DFT results

formula, space group, case, theory, remark, result, experiment
CoF2, P42/mnm, -2.4% biaxial strain in the (001) plane, PBEsol+U, -, V/N 11.3 A^3/atom, "unstrained CoF2 (P42/mnm): volume 11.68 Å³/atom (293 K, diffraction)"
Nb3Co3B, No. 227, -, DFT (PBE), -, formation enthalpy -0.20 eV atom⁻¹, -
WGeSi, No. 107, -, DFT (PBEsol), -, elastic modulus C13 101.1 GPa; elastic modulus C33 453.7 GPa; elastic modulus C44 177.1 GPa; ν_VRH 0.186; polycrystalline longitudinal sound velocity 6.236 km s⁻¹; polycrystalline transverse sound velocity 3.873 km s⁻¹, -
In3Au5Se4, C2/m, -, DFT (PBE), doubtful, electronic DOS in a window of about ±0.4 eV centered on the Fermi energy 0.168 states/eV per atom, -